Crystal & Space group & Case & expt. & Functional & Remark & Result \\
\hline
ordered Ga0.5Al0.5N & Cm, monoclinic & neutral gallium-on-aluminum antisite defect (site 3 of 3), 48-atom cell, from the pure elements & - & MACE-MPA-0 (machine-learned potential) & - & formation energy 1.8 eV \\
Co2CrSi Heusler alloy & - & - & - & BLYP & - & DOS near EF (about ±0.2 eV) 0.547 states/eV per atom; avg. Fermi velocity vF 2.012 10⁵ m/s; spin polarization near EF 99.35 %; max. atomic spin moment ms 2.021 Bohr magnetons \\
rutile chromium dioxide(001) surface & - & 7.2 Å film & - & PBEsol & - & DOS near EF (about ±0.2 eV) 0.167 states/eV per atom; spin polarization near EF 83.05 %; max. atomic spin moment ms 2.609 Bohr magnetons \\
HfCoNiSi2 & I-4m2, tetragonal & - & - & PBE & - & bulk modulus 177 GPa \\
ordered Sb2Se1.5S1.5 & Pmn2_1, orthorhombic & ultrathin sheet, 1 layer & - & PBE+D3(BJ) & doubtful & EA 4.3 eV \\
NiZnInSb & P3m1 & - & - & PBE & - & a-axis lattice constant 4.242 Å; lattice parameter c 5.082 Å; mass per unit volume 7.560 g/cm³; mean NN distance 2.601 Å; minimum atomic pair distance r_min 2.536 Å \\
ordered Mg0.5Hg0.5Te & R3m, rhombohedral & neutral mercury self-interstitial, 28-atom cell & - & HSE06@PBE & - & calculated largest energy gap near the Fermi level 0.927 eV; calculated energy separation between the highest filled and lowest empty states 0.927 eV \\
Li2Mg & Cmcm, orthorhombic & magnesium-site tin, 1 in 12 & - & PBE+D3(BJ) & - & DOS near EF (about ±0.4 eV) 0.445 states/eV per atom \\
La2AlGaO6 & C2/m, monoclinic & - & - & PBEsol & - & mass per unit volume 6.953 g/cm³; mean NN distance 2.009 Å; a-axis lattice constant 9.371 Å; lattice parameter b 5.404 Å; lattice parameter c 5.450 Å; conventional unit-cell parameter β 125.5 ° \\
TiNbCN & P-6m2 & neutral Nb vacancy (next to 5 C), 36-atom cell, from the pure elements & - & r²SCAN & - & formation energy 4.6 eV \\
FePd3 & Pmmm, orthorhombic & - & - & EAM (force field) & - & atomic volume 14 A^3/atom \\
Ta2NbN3 & P-6, hexagonal & - & - & rev-vdW-DF2 & - & formation energy -1.4 eV atom⁻¹ \\
GeSSe & P3m1, trigonal & ultrathin sheet, 1 layer & - & HSEsol & doubtful & ionisation energy 6.1 eV \\
TiVSi4 & F222, orthorhombic & - & - & PBEsol & - & atomic volume 13 A^3/atom \\
GeSc2Te4 & I-4m2 & - & - & PBE & doubtful: it includes the strain energy of another functional's geometry & formation energy -0.8 eV atom⁻¹ \\
Ge4Si3C & R3m & neutral Si-on-C antisite, 32-atom cell & - & PBEsol & - & DOS near EF (about ±0.4 eV) 0.123 states/eV per atom \\
calcite (calcium carbonate) & - & carbon-site aluminum, 16.7% Al & - & PBEsol & - & total spin magnetic moment of the cell 1 Bohr magnetons; max. atomic spin moment ms 0.088 Bohr magnetons \\
Na3BiO4 & P2/c, monoclinic & sodium-site silver (site 3 of 3), 1 in 12 & - & r²SCAN & - & total spin magnetic moment of the cell 0.040 Bohr magnetons; max. atomic spin moment ms 0.019 Bohr magnetons \\
AuGaAl & - & (110) film, about 11 Å thick, with Mg for the outermost Al & - & WC & - & calculated energy band gap 0.0 eV \\
HfTiSiGe & Pm, monoclinic & - & - & PBEsol & - & a-axis lattice constant 5.170 Å; lattice parameter b 3.677 Å; lattice parameter c 7.273 Å; mass per unit volume 8.391 g/cm³; mean NN distance 2.545 Å; conventional unit-cell parameter β 110.6 ° \\
Mg6S5Se & P3m1 & Sb substituting for Se, 1 in 4 & - & LDA & - & energy of substitution 3.4 eV \\
Ga8As7S & Cm, monoclinic & close pair & - & PBE+D3 & - & calculated energy separation between the highest filled and lowest empty states 0.091 eV \\
Pd4Se & P-42_1c, tetragonal & - & - & r²SCAN & - & atomic volume 16 A^3/atom \\
Sn2Ge2C(010) surface & Cm, monoclinic & 5.9 Å film & - & PBEsol+D3(BJ) & - & EA 4.0 eV \\
Cd3SSeTe(100) surface & Imm2, orthorhombic & 6.6 Å film & - & r²SCAN & doubtful: it includes the strain energy of another functional's geometry & surface energy 0.4 J m-2 \\
α-sodium disulfide(10-10) surface & P-62m, hexagonal & 4.4 Å film & - & optB88-vdW & - & ionisation energy 3.5 eV \\
aluminum arsenide (AlAs) & - & (10-10) thin film, about 14 Å thick & - & HSE06@PBE & - & calculated energy band gap 2.1 eV \\
PtCu5(100) surface & C2/m, monoclinic & 15.7 Å film & - & r²SCAN & - & surface energy 1.7 J m-2 \\
TaAsP & C2/m, monoclinic & neutral phosphorus-on-arsenic antisite defect, 36-atom cell & - & PBEsol & - & DOS near EF (about ±0.4 eV) 0.136 states/eV per atom \\
FeCoB(010) surface & Pbcm, orthorhombic & 5.0 Å film & - & PBE & - & surface energy 3.1 J m-2 \\
Cu2O & Pn-3m & (111) surface, 9.7 Å film & ionisation energy = 5.78 eV ((111) face, 90 K, 6 eV laser photoemission) & PBEsol & - & ionisation energy 4.9 eV \\
cobalt (Co) & Fm-3m, cubic & neutral monovacancy, 27-atom cell & - & LDA & - & DOS near EF (about ±0.4 eV) 1.299 states/eV per atom; spin polarization near EF -45.36 %; total spin magnetic moment of the cell 41.16 Bohr magnetons; max. atomic spin moment ms 1.639 Bohr magnetons \\